First-principles data

compound  symmetry  system  functional  remark  result  expt.
iridium adatom on Ir(111) with preadsorbed iodine at an areal density of 5.8 I atoms/nm²  -  slab cell with a surface area of 1.03 nm²  r2SCAN+rVV10//rev-vdW-DF2  the same calculation in rev-vdW-DF2 missed its lab check on clean surfaces  E_f vs. bulk Ir 0.97 eV; coverage-induced change in adsorption energy from the clean surface (positive if weaker) -0.97 eV  -
MgO  Fm-3m  Sn on Mg's site, neutral, 1e20 defects/cm³, 300 K, relaxation-time approximation  r2SCAN + T-matrix and Boltzmann transport  this method missed its lab check  phonon frequency at 50% cumulative lattice thermal conductivity 6.3 THz; phonon MFP at 50% thermal conductivity accumulation 22 nm  -
GaN  -  O substitutional on N neighboring a Ga vacancy, charge 0, spin 1, about Cs symmetry, nucleus: Ga with 4 N at 1.93 to 1.94 Å, 1.93 Å from the atom with the most spin, mean of 2 alike  DD-PBE0 on HSE06 geometries  the ground state is unsure; the isotropic part lacks core polarization  ⁶⁹Ga isotropic hyperfine coupling -46.0 MHz; ⁶⁹Ga anisotropic hyperfine parameter b (A∥ = a + 2b) 1.86 MHz  -
the gas-phase silylation In(CH3)3 + SiHCl3 → In(SiCl3)(CH3)2 + CH4  -  -  transition-state theory with Eckart tunneling on ωB97M-V//ωB97X-D3(BJ)  not checked against measurements  common logarithm of the limiting high-pressure reaction probability per collision at 100 °C -23.7; common logarithm of the limiting high-pressure reaction probability per collision at 200 °C -20.0; common logarithm of the limiting high-pressure reaction probability per collision at 300 °C -17.5; common logarithm of the limiting high-pressure reaction probability per collision at 400 °C -15.7  -
Ta grown pseudomorphically on Mo(110)  -  2-ML overlayer  r2SCAN+rVV10  -  electron work function 5.18 eV; shortest distance between the first layer and substrate Mo atoms 2.78 Å; Bader charge per atom in the first layer 0.25 e; size of the outermost atomic layer's Hirshfeld spin moment, per atom 0.00 μB; d-band center of the topmost atomic layer (E_F = 0) 1.28 eV  -
electron-induced dipolar dissociation of gaseous YHCl₂ into Cl⁻ and YHCl⁺  -  -  PBE0-D3(BJ)//ωB97X-D3(BJ)  not checked against measurements  minimum energy thermochemically required for the reaction at 0 K 8.16 eV  -
the reaction AlH3Cl* + RuCl3* → RuHCl3* + AlH2Cl* on Al-terminated RuAl(100)  -  -  harmonic transition-state theory on RPBE//rev-vdW-DF2  the barrier may be far too high, as the path may not begin at the reactant's lowest pose; no saddle was found on the path  log10 of the reverse reaction rate per site in s⁻¹ at unit coverages and 300 °C 3.9  -
Co at the Σ11 (113)[1-10] symmetric tilt grain boundary in fcc Rh  -  substituting for Rh, 2.78 solute atoms per nm²  PBEsol + Landauer transport  the same calculation in r2SCAN missed its lab check on pure metals' clean boundaries; what a magnetic solute adds depends strongly on the functional; may not be converged  spin-up specific resistance 0.539 fΩ m²; spin-down specific resistance 0.468 fΩ m²  -
star-C4 adsorbed on Al/Rh-terminated RhAl(110)  -  star-C4: three bare carbon atoms around a fourth  RPBE//rev-vdW-DF2  the same calculation in rev-vdW-DF2 missed its lab check  formation energy referenced to gas-phase CH₄ and H₂ 11.13 eV  -
θ-CuGa₂  -  monocrystalline, zero surface specularity, mean over crystallographic orientations  PBEsol + a Boltzmann size-effect model  not checked against measurements; its bulk resistivity comes from a calculation that missed its lab check  ρ(295 K) of a square wire, w = h = 5 nm 26.8 micro-ohm cm; ρ(295 K) of a square wire, w = h = 10 nm 16.8 micro-ohm cm; ρ(295 K) of a square wire, w = h = 20 nm 11.8 micro-ohm cm; ρ(295 K) of a square wire, w = h = 50 nm 8.80 micro-ohm cm  -
Re(NH₂)⁺ + O + 2e⁻ channel in electron ionization of gaseous ReO(NH₂)  -  -  ωB97M-V//ωB97X-D3(BJ)  not checked against measurements  minimum energy thermochemically required for the reaction at 0 K 13.95 eV  -
gas-phase dissociative electron attachment e⁻ + SnMe(OMe)3 → Sn(OMe)3 + CH3⁻  -  -  r2SCAN-D4//ωB97X-D3(BJ)  not checked against measurements  minimum energy thermochemically required for the reaction at 0 K 2.61 eV  -
rutile SnO2  P42/mnm  Er on Sn's site  r²SCAN  -  Bader charge on Er for defect charge state q = -1 2.23 e  -
atomic S on the Ru(0001) surface  -  1.7 S atoms/nm², most stable site  rev-vdW-DF2  this method missed its lab check on pure metals  E_ads(S) vs. H₂S(g) − H₂(g) (exothermic if < 0) -2.67 eV  -
rutile NiF₂  -  -  rev-vdW-DF2  open d shells are described poorly without a U  average volume per atom 11.2 Å³ per atom  volume 11.11 Å³/atom (diffraction)
gas-phase dissociation AlMe2I → AlMe2 + I  -  -  B2GP-PLYP-D3(BJ)//ωB97X-D3(BJ)  not checked against measurements  dissociation energy at 0 K 3.76 eV  -
an O vacancy with 2 N in place of 2 O beside it near the interface of amorphous Al2O3 on amorphous InGa3Zn2O8  -  0.7 Å into the amorphous Al2O3 from interface 1  TASK  one site in one model; the glass itself may hold the carrier; the same calculation in HSE06 missed its lab check  defect level (+3/+2) above E_V of a-InGa₃Zn₂O₈ 0.80 eV  -
the gas-phase reaction GeCl2(PH3) → GeCl2 + PH3  -  -  PBE0-D3(BJ)  not checked against measurements  bond dissociation enthalpy (BDE) at 298 K 48.4 kJ mol⁻¹; ΔS of reaction at T = 298 K and p = 1 bar 132 J/(mol K)  -
a-Si₃N₄ surface bearing 4.3 NH₂ groups and 4.3 NH groups per nm²  -  RuO4 adsorbed on a full inhibitor layer of trichloro(propyl)silane (bound by Si(nPr)Cl3 + H* → SiC3H7Cl2* + HCl; 2.6 per nm²), in-plane cell area 1.16 nm²  HSE06-D3(BJ)//r2SCAN+rVV10  not checked against measurements; one patch of a glass that a learned potential made; the slab has a lower form  energy change on adsorption of the intact molecule (negative if bound) -0.40 eV  -
amorphous multicomponent oxide with In, Ga and Zn cations in a mole ratio of 2:1:1  -  In atom (neighbours O at 2.05, 2.06, 2.13, 2.14 and 2.20 Å; nearest metal In at 3.20 Å; 2.44 Å from the defect) at interstitial H (charge +1; as a hydroxyl; nearest metals Ga at 2.3 Å, In at 2.4 Å, Ga at 2.5 Å, Ga at 2.8 Å and In at 3.0 Å)  r2SCAN ΔSCF  not checked against measurements; a learned potential made the glass; without the cell's charged background, about 0.2 eV higher per unit of positive charge  In 3d chemical shift in binding energy, referenced to the average of all In sites in the defect-free film -0.06 eV  -
gas-phase reaction HCl + cyclo[NHSiH2NHSiH2] → NH2SiH2NHSiH2Cl  -  second reactant: a molecular model of a silazane ring of two Si; surface modeled: silicon nitride  ωB97M-V//ωB97X-D3(BJ)  not checked against measurements; a structure keeps a stray imaginary mode  enthalpy change of the reaction at 298 K -133.0 kJ mol⁻¹; Gibbs free energy change for the reaction at 100 °C and 1 bar -91.2 kJ mol⁻¹; Gibbs free energy change for the reaction at 200 °C and 1 bar -79.5 kJ mol⁻¹; Gibbs free energy change for the reaction at 300 °C and 1 bar -67.8 kJ mol⁻¹; Gibbs free energy change for the reaction at 400 °C and 1 bar -56.0 kJ mol⁻¹  -
wurtzite AlN with Zn on 4.17% of the cation sites and V on 2.08% of the cation sites  -  stress-free, one quasi-random Al45Zn2VN48 cell, single domain  r²SCAN  not checked against measurements  stiffness matrix element C11 392 GPa; stiffness matrix element C12 137 GPa; stiffness matrix element C13 107 GPa; stiffness matrix element C33 368 GPa; stiffness matrix element C44 117 GPa  -
amorphous multicomponent oxide with In, Ga and Zn cations in a mole ratio of 3:2:1  -  In atom (with a share of the trapped electrons; neighbours O at 2.16, 2.18, 2.21 and 2.37 Å; nearest metal In at 2.92 Å; 2.87 Å from the defect) at interstitial H (charge -1; as a hydroxyl; nearest metals Ga at 2.4 Å, In at 2.8 Å, In at 2.9 Å, In at 3.1 Å and Ga at 3.1 Å)  LAK on r2SCAN geometries  such values missed their lab check, which had only other elements; a learned potential made the glass; metals trap two of the electrons, and in HSE06 such forms are almost never as stable as charge +1; includes a lasting rearrangement of the glass  ¹¹⁵In quadrupolar coupling constant C_Q 191 MHz; EFG asymmetry parameter η 0.87  -
gaseous (1,5-cyclooctadiene)dimethylplatinum (PtMe2(cod))  -  C atom (bonded to 2 H and 2 C; one of 4 alike), molecule in isolation  r2SCAN on r2SCAN+rVV10 geometries  -  Bader effective charge of carbon in the ground state 0.03 e; Bader charge of C with the core hole (hole charge included) -1.04 e  -
interstitial O at the Σ27 35.4° asymmetric GB (1 4̄ 1)/(1̄1 4̄ 5) in fcc Cu  -  number 48 of 91 candidate sites, most stable first, ranked by a machine-learned force field, solute areal density 1.23 nm⁻²  r2SCAN + Landauer transport  this method missed its lab check on pure metals' clean boundaries  solute-induced increase in specific grain boundary resistance 0.156 fΩ m²; specific resistance 0.323 fΩ m²; R̄ 26.7 %; Landauer conductance divided by cross-sectional area 0.8284 ×10¹⁵ S/m²  -
clean Si(001)-2×1, strained by +3.0% in its plane  -  reaction 2 Bi (top layer) → Bi2(g) + a dimer vacancy (desorption of a group V dimer) at the two atoms of one dimer (bare Bi and bare Bi), 2.51 nm² cell  r2SCAN+rVV10  its electronic state is in doubt  ZPE correction to the reaction energy, with separated products as the final state -0.07 eV  -
Al interstitial in a-SiOCN with 11% H  -  defect charge +1, E_F at mid-gap, mean over cells (lowest-energy site in each)  DD-PBE0 on r2SCAN geometries  not checked against measurements; the glass is a bond-switching model  E_sol (ref. free Al atom) -3.22 eV  -
dissociative electron capture by gaseous SiCl₂(PH₃) to form the SiCl₂⁻ anion and neutral PH₃  -  -  B2GP-PLYP-D3(BJ)//ωB97X-D3(BJ)  not checked against measurements  minimum energy thermochemically required for the reaction at 0 K -0.80 eV  -
H-terminated Si(111) (one H per top Si atom) with 5.2 H per nm² replaced by I  -  reaction H(surface) + HI(g) → I(surface) + H2(g), 1.15 nm² slab cell  HSE06//r2SCAN+rVV10  r2SCAN+rVV10 missed its lab check on metals  mean differential reaction energy over the range from zero to this coverage -0.55 eV; ΔE_r averaged over the coverage interval starting at 2.6 nm⁻² and ending at this coverage -0.37 eV  -
one H2O molecule on free-standing monolayer 1H-MoS2 with two S vacancies, one in each face and as close as they can be  -  -  r2SCAN+rVV10  r2SCAN+rVV10 missed its lab check on the few such cases measured; the molecule can also react with the sheet  E(physisorbed system) − E(clean surface) − E(free adsorbate) -0.225 eV  -
non-crystalline Al₂O₃ with 7.2 surface OH groups per square nanometer  -  MoCl5 adsorbed on a full inhibitor layer of CF3C2H4SH (bound by CF3C2H4SH + OH* → C3H4SF3* + H2O; 2.7 per nm²), less one molecule per cell,, in-plane cell area 1.11 nm²  r2SCAN+rVV10  one patch of a glass that a learned potential made; the slab has a lower form  closest approach of the molecule's Cl to any surface H atom 2.12 Å; d_min(Mo_molecule–S_inhibitor) 2.49 Å; z-position of the precursor Mo relative to the top heavy atom of the undisturbed layer -1.9 Å; adsorbate net charge from Bader analysis -0.46 e  -
B19 WIr  -  -  RPBE  not checked against measurements  areal ballistic conductance for transport normal to the (111) plane 1.01 ×10¹⁵ S/m²; average Sharvin conductance per unit area over all plane orientations 0.972 ×10¹⁵ S/m²  -